Computed values

Crystal	Symmetry	Theory	Volume [Å³ per atom]	experimental value
face-centered cubic gold	-	revPBE+D3	16.9	volume = 16.88 Å³/atom (293 K, diffraction)
tungsten oxide tetrafluoride	P-1	vdW-DF-cx	15.8	WOF4 (C2/m): volume = 14.86 Å³/atom (diffraction)
yttrium aluminum garnet (Y3Al5O12)	-	PBE0	10.8	volume = 10.80 Å³/atom (293 K, diffraction)
L21 Co2TiGa	-	AM05	11.9	volume = 12.47 Å³/atom (diffraction)
CsCl-type rhodium aluminide	-	r2SCAN+D3	13.0	-
rock salt magnesium sulphide	-	optB86b-vdW	17.6	volume = 17.61 Å³/atom (diffraction)
Li2EuGeS4	I-42m	HSEsol	20.1	-
YCd4O(BO3)3	Cm	rev-vdW-DF2	12.0	volume = 11.94 Å³/atom (293 K, diffraction)
L12-ordered CoPt3	-	r2SCAN+D3	14.3	volume = 14.06 Å³/atom (diffraction)
α-NaFeO2-type KBiSe2	-	AM05	30.2	volume = 30.22 Å³/atom (298 K, diffraction)
Th3P4-type La3S4	-	r2SCAN0	23.8	volume = 23.76 Å³/atom (diffraction)
hexagonal cupric sulfide	-	hybrid DFT (HSE06)	17.2	volume = 16.97 Å³/atom (diffraction)